First-principles data

## WTaO4(100) surface in P-421m, thickness t = 7.5 Å
r²SCAN results
electron work function: 4.78 eV

## SnGe5 in P3m1, neutral Ge vacancy defect (site 5 of 5), supercell of 24 atoms, under germanium-rich conditions
PET-OMat-S (machine-learned potential) results
defect formation enthalpy ΔH_f: 1.27 eV

## Al4BSbAs4 in Imm2
DFT-LDA results
remark: doubtful: it includes the strain energy of another functional's geometry
E_f: -0.25 eV per atom

## ThPt2Si2 in P4/nmm, (100) surface, 6.4 Å film
DFT-LDA results
remark: doubtful: it includes the strain energy of another functional's geometry
specific surface energy: 1.80 J/m2

## cinnabar-type mercuric telluride(10-10) surface, thickness t = 17.8 Å
HSE06@PBE results
CBM depth below vacuum: 4.05 eV
expt.: HgTe (F-43m): electron affinity = 5.5 eV

## Hf3ZrS8 in C2/m, neutral S vacancy (site 3 of 4), 24-atom cell, from the pure elements
MACE-MPA-0 (machine-learned potential) results
remark: doubtful: it includes the strain energy of another functional's geometry
defect formation enthalpy ΔH_f: 3.24 eV

## Pt3AuAg in P-1
GGA-PBEsol results
mean interatomic distance between platinum and its 12 nearest neighbouring atoms: 2.805 Å

## Zr2NbMoN4 in Pmm2, Nb-site Pb, sublattice concentration 1/4
r2SCAN+rVV10 results
electronic DOS in a window of about ±0.4 eV centered on the Fermi energy: 0.333 states/eV per atom

## Hf4ZrCN4 in Imm2
PET-MAD-S 1.6 (machine-learned potential) results
transverse acoustic velocity v_T in polycrystalline form: 3.443 km/s
Debye temperature from elastic constants: 496.7 K

## FeCoNi2 in Cm
WC results
net magnetization: 1.30 μB/atom

## ZnO in P42/mnm, neutral Zn vacancy, 32-atom cell
DFT-LDA results
average outward displacement of the defect's nearest neighbors: 0.213 Å
maximum host-atom displacement Δr_max: 0.301 Å

## GaAl5N6 in R3, Al-site Mg (site 3 of 3), sublattice concentration 1/20
GGA-PBEsol results
remark: doubtful: the moment doesn't fit the electron count, so bands are partly filled on this k-mesh
calculated widest DOS gap near the Fermi level E_F: 3.411 eV
calculated HOMO-LUMO gap: 0.000 eV

## TaW2ZrSe8 in Pmm2
DFT-LDA results
calculated VBM–CBM gap: 0.00 eV

## TaMoSSe3 in P3m1, As substituting for Se (site 2 of 3), 1 in 12
PBE+D3(BJ) results
a-axis lattice constant: 3.325 Å
length of lattice vector c: 12.35 Å
mean dopant-site bond length (CN = 3): 2.568 Å
volume change per atom: -0.959 %

## LiAg2Ga(110) surface in Fm-3m, thickness t = 8.8 Å
PET-MAD-S 1.6 (machine-learned potential) results
specific surface energy: 0.82 J/m2

## GaAl2As3 in Cm, Al-site Be, sublattice concentration 1/10
r²SCAN results
a-axis lattice constant: 6.907 Å
length of lattice vector b: 11.96 Å
length of lattice vector c: 3.984 Å
mean dopant-site bond length (CN = 4): 2.291 Å
volume change per atom: -1.755 %

## zincblende indium(III) antimonide(110) surface in F-43m, thickness t = 13.9 Å
PBE+D3(BJ) results
ionization potential: 4.48 eV
expt.: ionisation energy = 4.77 eV (single crystal, (110) face, 300 K, p-type, 5e14 cm-3, photoelectric emission)

## magnesium metagermanate(100) surface in C2/m, thickness t = 16.0 Å
MACE-MPA-0+D3(BJ) (machine-learned potential) results
specific surface energy: 1.12 J/m2

## RuPtAl2 in Fm-3m, Al-site Ga, with 6.25% gallium
r²SCAN results
remark: doubtful
electronic DOS in a window of about ±0.4 eV centered on the Fermi energy: 0.299 states/eV per atom

## ordered In0.25Ga0.75N in Pm, neutral N vacancy defect (site 4 of 4), 32-atom simulation cell
GGA-PBE results
average outward displacement of the defect's nearest neighbors: -0.068 Å
maximum host-atom displacement Δr_max: 0.221 Å

## Lu2CdS4 in I41/amd
HSE06@PBE results
calculated widest DOS gap near the Fermi level E_F: 2.134 eV
calculated HOMO-LUMO gap: 2.134 eV
expt.: Lu2CdS4 (Fd-3m): band gap = 2.5 eV (powder, 300 K, optical)

## ordered Ge0.5Si0.5P(010) surface in Cm, thickness t = 5.2 Å
GGA-PBEsol results
avg. NN distance r_NN: 2.315 Å
film thickness measured between the outermost atomic centers: 3.422 Å
separation of the closest pair of atoms: 2.267 Å

## HfTa2C3 in P-3m1, neutral Ta-on-Hf antisite, 48-atom simulation cell
GGA-PBEsol results
electronic DOS in a window of about ±0.4 eV centered on the Fermi energy: 0.270 states/eV per atom

## BaFe2PAs(100) surface in I4mm, thickness t = 3.9 Å
GGA-PBE results
remark: doubtful
CBM depth below vacuum: 4.21 eV

## Al5P2As2Sb in Imm2, neutral Sb-on-Al antisite (next to 4 As), 30-atom cell
r²SCAN results
calculated widest DOS gap near the Fermi level E_F: 0.458 eV
calculated HOMO-LUMO gap: 0.154 eV

## ordered Hf0.5Ti0.5O2(001) surface in P21, thickness t = 5.0 Å
GGA-PBEsol results
specific surface energy: 2.51 J/m2

## clausthalite (lead(II) selenide)
r²SCAN results
V/N: 29.5 Å3/atom
expt.: volume = 28.71 Å³/atom (diffraction)

## TiGeSi(010) surface in Fdd2, thickness t = 6.5 Å
RPBE results
electronic DOS in a window of about ±0.2 eV centered on the Fermi energy: 0.982 states/eV per atom

## CdZnSSe in R3m
r2SCAN+D3(BJ) results
calculated VBM–CBM gap: 1.14 eV
expt.: Cd0.5Zn0.5S0.5Se0.5 (wurtzite, P63mc): band gap = 2.43 eV (film, 300 K, optical transmission)

## CoNi3Ge2Si2 in Pm
GGA-PBE results
a-axis lattice constant: 5.366 Å
length of lattice vector b: 3.287 Å
length of lattice vector c: 5.819 Å
mass per unit volume: 7.061 g/cm3
avg. NN distance r_NN: 2.316 Å
mean interatomic distance between cobalt and its 10 nearest neighbouring atoms: 2.525 Å

## Sn2SiGe3 in Cm
SevenNet-l3i5 (machine-learned potential) results
E_f: 0.05 eV per atom

## Zr5C2N3 in C2/m, (100) surface, 10.9 Å film
GGA-PBEsol results
electronic DOS in a window of about ±0.2 eV centered on the Fermi energy: 0.289 states/eV per atom